LiNbOCl4 (C2); r2SCAN+D4; magnetic moment 0.00 Bohr magnetons per atom
PdTe2 (P-3m1); PBEsol; volume 23.9 Å3/atom; vs experiment: volume = 23.90 Å³/atom (113 K, diffraction)
HgW2AsS3 (P-6m2); HSE06; magnetic moment 0.00 Bohr magnetons per atom
NaLaSnSe4 (Pmc21); r2SCAN+rVV10; D_calc 5.31 g/cm3; formation energy with respect to competing phases 56 meV per atom; energy of cohesion 4.11 eV/atom
Ba2HfSnO6 (I4/mmm); a calculation of effective masses (r2SCAN on HSE06's structure, without spin-orbit coupling); average effective mass of holes 2.02 m_e; electron density-of-states effective mass 0.51 m_e; m*_e along the lightest axis 0.38 m_e; maximum directional electron effective mass 1.06 m_e; energy separation to the next conduction band at the CBM 0.80 eV; valence-band DOS effective mass 5.97 m_e
HfOsBe2 (P4/mmm); r2SCAN; volume 12.8 Å3/atom
Zr2CN (R-3m); anisotropic Eliashberg theory in PBEsol; T_c (aniso. Eliashberg) 1.7 K
RbKTe2 (P63/mmc), temperature: 300; r2SCAN+rVV10; largest eigenvalue of κ_lat (r2SCAN, phonon BTE, T = 300 K) 0.60 W m⁻¹ K⁻¹; minimum over directions of the lattice thermal conductivity κ_l at 300 K from r2SCAN Boltzmann transport 0.51 W m⁻¹ K⁻¹; anisotropy factor κ_lat(max)/κ_lat(min) at T = 300 K from the BTE with the r2SCAN meta-GGA 1.19; κ_L (avg., isotopically pure, 300 K, r2SCAN-BTE) 0.57 W m⁻¹ K⁻¹; mean relative spectral width of the phonon modes at 300 K from Boltzmann transport theory at the r²SCAN level 7.7 %; ratio of coherence conductivity κ_c to total lattice thermal conductivity κ_L at 300 K (BTE with the r2SCAN functional) 14 %
KIO3 (P212121); r2SCAN; D_calc 3.97 g/cm3; formation energy with respect to competing phases -95 meV per atom; energy of cohesion 3.12 eV/atom; vs experiment: KIO3 (P1): density = 3.89 g/cm³ (298 K)
MgCN2 (P63/mmc); r2SCAN, of the electrons alone, at long wavelengths; refr. index 1.791; birefringence magnitude 0.506
La2CoCuI (Amm2); r2SCAN; ΔE_f -0.60 eV/atom
Li2AgGa (F-43m); PBEsol; bulk resistivity at room temperature 7.8 micro-ohm cm